Q: What does rev-vdW-DF2 give for Na2CdGe2Se6 (Cc, No. 9)?
A: The mean atomic volume is 27.7 Å3/atom.
Measurements on it find a volume of 27.11 Å³/atom (296 K, diffraction).

Q: What does BLYP give for monoclinic Cu6Sn5?
A: The mean atomic volume is 19.9 Å3/atom.
Experimentally, it has a volume of 17.78 Å³/atom (diffraction).

Task: estimate the vdW-DF3-opt2 result for Rb2CuVS4 (Fddd).
Answer: length of lattice vector a 5.410 Å, unit-cell parameter b 13.156 Å and unit-cell edge length c 23.063 Å
Measurements on Rb2CuVS4 (Fddd) find a = 5.448, b = 13.31, c = 23.431 Å (X-ray diffraction, on the paper's own axes).

Task: estimate the r2SCANh result for chalcopyrite CuInTe2 (geometry: r2SCAN-rVV10).
Answer: calculated electronic band gap 1.01 eV
Experimentally, it has a band gap of 0.95 eV.

Q: What does PBE0 give for zinc-blende AgI?
A: The high-frequency dielectric constant is 4.22.
Experimentally, it has an electronic permittivity of 4.9 (zincblende).

Q: What does HSEsol give for orthorhombic DyFeO3 (remark: of the electrons alone, at long wavelengths)?
A: The real part of the refractive index is 2.25 and the refractive index anisotropy (Δn) is 0.0516.
In the lab, DyFeO3 (Pnma) shows a size of the birefringence of 0.034 (orthorhombic perovskite, at 633 nm).

Q: What does DFT (PBEsol) give for Tl3AsSe3 (R3m, No. 160)?
A: The isotropic shear modulus is 3.15 GPa, the polycrystalline Young's modulus E is 9.05 GPa, the isotropic Poisson's ratio is 0.438, the second-order elastic constant C11 is 28.5 GPa, the second-order elastic constant C12 is 22.0 GPa and the second-order elastic constant C13 is 22.0 GPa.
When Tl3AsSe3 (R3m) is measured, the C11 is 33.9 GPa (acoustic velocity).

Q: What does r2SCAN+rVV10 give for BaCuSF (P4/nmm, No. 129)?
A: The calculated direct gap E_g^dir is 1.83 eV.
Experimentally, it has a band gap of 3.2 eV (P4/nmm, 298 K, bulk, undoped).

Task: estimate the HSE06+D3 result for CsSmGeSe4 (P212121).
Answer: length of lattice vector a 6.626 Å, unit-cell parameter b 6.969 Å and unit-cell edge length c 17.988 Å
As measured, it has a = 6.707, b = 7.067, c = 18.334 Å (298 K, diffraction, on the paper's own axes).

Task: estimate the rev-vdW-DF2 result for Cd4As2I3 (Pa-3, No. 205).
Answer: ΔH_f -0.34 eV atom⁻¹

Q: What does r2SCAN+rVV10 give for rock-salt RbCl (Fm-3m, No. 225) (remark: of the electrons alone, at long wavelengths)?
A: The real part of the refractive index is 1.51 and the refractive index anisotropy (Δn) is 0.000.
Measurements on it find a refractive index of 1.472 (long-wavelength limit, n infinity).

Q: What does revPBE give for Ba2YTaO6 (Fm-3m)?
A: The mean atomic volume is 15.7 Å3/atom.

Task: estimate the BEEF-vdW result for SrO2 (I4/mmm, No. 139).
Answer: length of lattice vector a 3.581 Å and unit-cell edge length c 6.921 Å
Experimentally, it has a = 3.567, c = 6.616 Å (tetragonal CaC2 type).

Task: estimate the r2SCAN meta-GGA result for cubic perovskite CsPbCl3.
Answer: second-order elastic constant C33 57.4 GPa, second-order elastic constant C44 5.5 GPa and second-order elastic constant C66 5.5 GPa
In the lab, it shows a C44 of 5.04 GPa (by ultrasound).

Task: estimate the r2SCAN0 result for cubic SrTiO3 (Pm-3m).
Answer: second-order elastic constant C33 381 GPa, second-order elastic constant C44 135 GPa and second-order elastic constant C66 135 GPa
When it is measured, the C44 is 125 GPa (cubic perovskite, resonant ultrasound spectroscopy).

Q: What does r2SCAN meta-GGA give for GaF3 (R-3c, No. 167)?
A: The E_coh is 4.23 eV atom⁻¹.
Experiment gives it a cohesive energy of 4.35 eV per atom (heats of formation).